First-principles data

Compound, Space group, System, experiment, Method, Calculated VBM–CBM gap [eV]
SnSi6C5Ge2, R3m, -, -, DFT (LDA), 0.0
MgO3Zn2, Cm, (001) plane strained biaxially by -2%, "MgO3Zn2 (alloy, P63mc): band gap 3.99 eV (film, optical transmission)", DFT (LDA), 1.5
AlCl12K4Ta, R-3m, -, -, DFT (PBEsol), 1.3
AsGaIn3P3, Pmm2, (001) plane strained biaxially by -1.2%, -, HSE06@PBE, 1.2
AgAuBiPd, R-3m, at a pressure of 10 GPa, -, DFT (PBE), 0.0
Ag2Cl6LiSc, Fm-3m, -, -, MS2, 2.1
Ga3Hf5, P6_3/mcm, (0001) plane strained biaxially by -2.4%, -, DFT (r2SCAN), 0.0
sodium bismuth disulfide, R-3m, "(0001) plane strained biaxially by +1.6%, remaining dimensions unchanged", "NaBiS2 (alloy, Fm-3m): band gap 1.4 eV (nanostructure, optical absorption)", DFT (LDA), 1.3
Ga4P3As, Amm2, -, "GaP0.75As0.25 (alloy, F-43m): band gap 2.12 eV (300 K, indirect, single-crystal epitaxial film, optical measurement)", GW (G₀W₀@PBE), 1.9
CrMo3N4, P-6m2, "P3m1 ordering, 6% unlike pairs", -, DFT (PBEsol), 0.0
KLaO6Sn2, P4/mmm, uniaxial strain ∥ [001]: +2%, -, HSE06@PBE, 3.0
AlAs5GaIn3, R3m, -, -, DFT (PBEsol), 0.0
trigermanium tetranitride, I-43d, -, -, DFT (PBEsol), 1.6
SrS, Fm-3m, on the lattice of SrSe, "unstrained SrS (Fm-3m): band gap 4.32 eV (an indirect gap, at an unstated temperature)", PBE+D3, 2.7
C2SiTi, P6_3mc, in the ZrSiC2 lattice, -, RPBE, 1.1
B2NP, R3m, -, -, PBE0, 1.7
Cd3Hg2S5, I-4m2, -, -, MS2, 0.6
orthorhombic germanium(II) sulfide, -, (100) plane strained biaxially by +3%, "unstrained GeS (Pnma): band gap 1.59 eV (single crystal, room-temperature absorption)", PBE0@PBE, 2.5
copper aluminium ditelluride, I-42d, uniaxial strain ∥ [110]: +1.2%, unstrained CuAlTe2 (I-42d): band gap 2.06 eV (approximate), DFT (PBE), 1.0
baria, P4/nmm, -, BaO (Fm-3m): band gap 3.9 eV, PBE+D3(BJ), 3.5
AlB5N4P2, P3m1, -, -, hybrid DFT (HSE06), 1.5
AgBr6K2W, Fm-3m, -, -, DFT (PBE), 0.0
SiO2, P6222, -, SiO2 (P3121): band gap 8.6 eV (XPS valence edge plus core-level electron energy loss onset), DFT (LDA), 5.3
rutile TiO2, P42/mnm, -, "band gap 3.0 eV (rutile, bulk)", DFT (PBEsol), 1.8
wurtzite gallium(III) antimonide, -, at a pressure of 3 GPa, "GaSb (P63mc): band gap 0.84 eV (nanostructure, monochromated valence EELS onset)", DFT (PBEsol), 0.2
CuAu-ordered AlGaN2, -, -, -, HSE06@PBE, 4.2
ZrO2, P42/nmc, "+3% biaxial strain in the (110) plane, other dimensions held", "unstrained ZrO2 (tetragonal, P42/nmc): band gap 5.8 eV", MS2, 4.3
TaVO4, Cmmm, on the lattice of TaWO4, -, DFT (PBE), 0.0
lutetium orthotantalate, P-4m2, -, -, HSE06@PBE, 4.5
InN2Sc, R-3m, (11-20) plane strained biaxially by +3%, -, HSE06+SOC, 2.7
beta-trisilicon tetranitride, -, initial space group P63/m, Si3N4 (amorphous): band gap 5.0 eV (stoichiometric), DFT (LDA), 4.1
PbGeSi2O8, Pm, -, -, DFT (r2SCAN), 1.2